DFT results

At the PET-OMat-S (machine-learned potential) level, Heusler HfCo2Sn [Fm-3m] shows a volume of 15.2 Å^3/atom. In experiments on HfCo2Sn (Fm-3m), the volume is 15.03 Å³/atom (diffraction).
At the GGA-PBEsol level, cubic calcium boride [Pm3̄m] shows a volume of 10.1 Å^3/atom. In the lab, it shows a volume of 10.21 Å³/atom (diffraction).
At the r²SCAN level, LuVN2 [P63/mmc] shows a volume of 10.7 Å^3/atom.
At the GGA-PBEsol level, W2CoAg [Pmm2] (at 4 GPa) shows a volume of 14.1 Å^3/atom.